DFT results

crystal, symmetry, system, method, remark, total magnetic moment per atom [μB per atom], experiment
Sr2Fe2OS2Cl2, I4/mmm, "+2% uniaxial strain along [001], other dimensions held", DFT (PBEsol), -, 0.89, -
MnPt2Ga, Fm-3m, -, HSEsol, -, 1.13, -
MnCo2Sn, Fm-3m, +3% uniaxial strain along [110], r2SCAN+rVV10, -, 1.30, unstrained MnCo2Sn (Fm-3m): saturation moment per atom 1.27 μB (saturation magnetisation)
Fe8Co2AlSn, I4/mmm, -, DFT-LDA, -, 1.67, -
Cr2P2O7, C2/m, -, r2SCAN meta-GGA, not the ground state, 0.73, -
Ba2TaMnO6, Fm-3m, -, HSE06 hybrid DFT, not the ground state, 0.40, -
CrCu3As2, P-4m2, -, HSE06 hybrid DFT, -, 0.52, -
Li3UO4, I4/mmm, +2% uniaxial strain along [100], HSE06 hybrid DFT, -, 0.12, -
rubidium hexafluororuthenate(V), R-3m, -, HSE06 hybrid DFT, -, 0.38, -
W3Co, Pm-3n, -, SCAN, -, 0.53, -
CaCo2B2N, I4/mmm, -, DFT (PBEsol), -, 0.09, -
Zr2TiAl, Fm-3m, -, SCAN+rVV10, -, 0.61, -
Cu2FeSiS4, I-42m, -, HISS, not the ground state, 0.50, -
NaRhF6, R-3, "under biaxial strain of -2.4% in the (0001) plane, other dimensions fixed", AM05, -, 0.25, -
D03 Fe3Ga, Fm-3m, +2.25% shear strain between [001] and [110], TM, -, 1.69, -
Fe3Ni3Zn2C2, Fmmm, -, r2SCAN meta-GGA, -, 0.70, -